Compound, Symmetry, System, Theory, Result, experiment
CaPd2Ge2, "I4/mmm, #139", -, GGA-PBEsol, calculated density 7.193 g cm⁻³; mean nearest-neighbour (NN) spacing 2.642 Å; unit-cell parameter a 4.254 Å; length of lattice vector c 10.16 Å; Pd-site bond length averaged over the 4 nearest neighbours 2.489 Å, "a = 4.322, c = 9.967 Å (ThCr2Si2-type tetragonal, 300 K, powder XRD)"
PbWSe4, "P2/m, #10", -, rev-vdW-DF2, calculated density 7.949 g cm⁻³; mean nearest-neighbour (NN) spacing 2.596 Å; unit-cell parameter a 5.736 Å; length of lattice vector b 3.525 Å; length of lattice vector c 7.341 Å; β angle of the conventional unit cell 95.84 degrees, -
Hg2AsI, "P3m1, #156", -, GGA-PBEsol, calculated density 8.621 g cm⁻³; mean nearest-neighbour (NN) spacing 2.795 Å; unit-cell parameter a 4.176 Å; length of lattice vector c 7.688 Å; mean distance between the I site and its first-shell neighbors 2.873 Å, -
Ni4Bi3Sb, P-3m1, P-3m1 order with 25% unlike pairs, GGA-PBEsol, calculated density 11.12 g cm⁻³; mean nearest-neighbour (NN) spacing 2.619 Å; unit-cell parameter a 4.045 Å; length of lattice vector c 20.74 Å, -
ordered Si0.5Ge0.5, "P63/mmc, #194", -, GGA-PBE, calculated density 4.542 g cm⁻³; mean nearest-neighbour (NN) spacing 2.643 Å; unit-cell parameter a 3.817 Å; length of lattice vector c 5.835 Å; shortest Si–X distance (X any atom) 2.643 Å, -
RbCa4AsO3, "P-6m2, #187", -, r²SCAN, calculated density 2.779 g cm⁻³; mean nearest-neighbour (NN) spacing 2.387 Å; unit-cell parameter a 7.408 Å; length of lattice vector c 4.636 Å; Rb-site bond length averaged over the 12 nearest neighbours 3.179 Å, -
Ag5AsS4, "Cmc21, #36", -, GGA-PBEsol, calculated density 6.286 g cm⁻³; mean nearest-neighbour (NN) spacing 2.398 Å; unit-cell parameter a 7.537 Å; length of lattice vector b 11.90 Å; length of lattice vector c 8.752 Å; As-site bond length averaged over the 3 nearest neighbours 2.290 Å, -
CdGa2Sb2, "Cmmm, #65", -, r²SCAN+D3(BJ), calculated density 6.897 g cm⁻³; mean nearest-neighbour (NN) spacing 2.837 Å; unit-cell parameter a 3.267 Å; length of lattice vector b 24.64 Å; length of lattice vector c 2.963 Å; Sb-site bond length averaged over the 8 nearest neighbours 3.133 Å, -
altaite (lead monotelluride), -, -1.5% biaxial strain in the (110) plane, GGA-PBE, calculated density 8.027 g cm⁻³; mean nearest-neighbour (NN) spacing 3.232 Å; smallest first-neighbour distance of tellurium 3.232 Å; largest Te–ligand distance in the first coordination shell 3.274 Å; strain perpendicular to the (110) plane 1.027 %, unstrained PbTe (Fm-3m): density = 8.16 g/cm³ (300 K)
ordered In0.5Al0.5P0.25As0.75, "Pmm2, #25", -, GGA-PBEsol, calculated density 4.534 g cm⁻³; mean nearest-neighbour (NN) spacing 2.469 Å; unit-cell parameter a 4.127 Å; length of lattice vector b 8.231 Å; length of lattice vector c 5.815 Å; As-site bond length averaged over the 4 nearest neighbours 2.542 Å, -
Cs2FeS2, "Ibam, #72", -, LDA, calculated density 4.481 g cm⁻³; mean nearest-neighbour (NN) spacing 2.684 Å; unit-cell parameter a 7.126 Å; length of lattice vector b 13.53 Å; length of lattice vector c 5.931 Å; Fe-site bond length averaged over the 4 nearest neighbours 2.278 Å, -
ordered Ca0.5Sr0.5NbO3, "Pmm2, #25", -, GGA-PBE, calculated density 5.106 g cm⁻³; mean nearest-neighbour (NN) spacing 2.149 Å; unit-cell parameter a 4.060 Å; length of lattice vector b 8.109 Å; length of lattice vector c 4.045 Å; Nb-site bond length averaged over the 5 nearest neighbours 2.026 Å, -
δ-TiCu, P4/mmm, -, GGA-PBEsol, calculated density 6.778 g cm⁻³; mean nearest-neighbour (NN) spacing 2.657 Å; unit-cell parameter a 2.657 Å; length of lattice vector c 3.866 Å; Ti-site bond length averaged over the 12 nearest neighbours 2.683 Å, "a = 3.14, c = 2.856 Å (δ, L1_0); TiCu (amorphous): density = 6.25 g/cm³"
ordered AgBr0.75Cl0.25, "Pm-3m, #221", -, GGA-PBE, calculated density 6.048 g cm⁻³; mean nearest-neighbour (NN) spacing 2.895 Å; unit-cell parameter a 5.789 Å; Ag-site bond length averaged over the 6 nearest neighbours 2.895 Å, -
Ta3WC2, "P-3m1, #164", P-3m1 order with 25% unlike pairs, r²SCAN, calculated density 15.42 g cm⁻³; mean nearest-neighbour (NN) spacing 2.169 Å; unit-cell parameter a 3.101 Å; length of lattice vector c 19.42 Å, -
IrCoAl2, "P21, #4", -, GGA-PBE, calculated density 9.485 g cm⁻³; mean nearest-neighbour (NN) spacing 2.440 Å; unit-cell parameter a 4.731 Å; length of lattice vector b 4.761 Å; length of lattice vector c 4.743 Å; β angle of the conventional unit cell 90.34 degrees, -
BaZrTe3, "P63/mmc, #194", -, GGA-PBE, calculated density 5.809 g cm⁻³; mean nearest-neighbour (NN) spacing 3.106 Å; unit-cell parameter a 7.786 Å; length of lattice vector c 6.658 Å; Te-site bond length averaged over the 2 nearest neighbours 2.909 Å, -
Cu2SnO4, "Fd-3m, #227", -, GGA-PBEsol, calculated density 6.502 g cm⁻³; mean nearest-neighbour (NN) spacing 2.019 Å; unit-cell parameter a 8.586 Å; Cu-site bond length averaged over the 6 nearest neighbours 2.069 Å, -
Cu2TaN2Br, "P-6m2, #187", -, LDA, calculated density 9.184 g cm⁻³; mean nearest-neighbour (NN) spacing 2.109 Å; unit-cell parameter a 3.075 Å; length of lattice vector c 9.185 Å; Ta-site bond length averaged over the 6 nearest neighbours 2.169 Å, -
NiCu2Al3, P4/mmm, -, GGA-PBEsol, calculated density 5.918 g cm⁻³; mean nearest-neighbour (NN) spacing 2.513 Å; unit-cell parameter a 2.905 Å; length of lattice vector c 8.866 Å; Ni-site bond length averaged over the 14 nearest neighbours 2.664 Å, -
ZnSnS3, "P3m1, #156", started as Cm, PBE+D3(BJ), calculated density 4.190 g cm⁻³; mean nearest-neighbour (NN) spacing 2.446 Å; unit-cell parameter a 3.767 Å; length of lattice vector c 9.037 Å; shortest Sn–X distance (X any atom) 2.602 Å, -
ilmenite-type ZnTiO3, R-3, -, GGA-PBE, calculated density 5.015 g cm⁻³; mean nearest-neighbour (NN) spacing 1.916 Å; unit-cell parameter a 5.126 Å; length of lattice vector c 14.08 Å; Zn-site bond length averaged over the 6 nearest neighbours 2.157 Å, "density = 5.12 g/cm³ (298 K), a = 5.08, c = 13.933 Å (ilmenite)"
ordered Ti3Ga0.5Al0.5C, "P4/mmm, #123", -, GGA-PBEsol, calculated density 4.811 g cm⁻³; mean nearest-neighbour (NN) spacing 2.234 Å; unit-cell parameter a 4.128 Å; length of lattice vector c 8.261 Å; Ga-site bond length averaged over the 12 nearest neighbours 2.908 Å, -
CdPbTe2, P3m1, -, GGA-PBEsol, calculated density 6.043 g cm⁻³; mean nearest-neighbour (NN) spacing 2.881 Å; unit-cell parameter a 4.584 Å; length of lattice vector c 8.680 Å; Pb-site bond length averaged over the 4 nearest neighbours 3.134 Å, -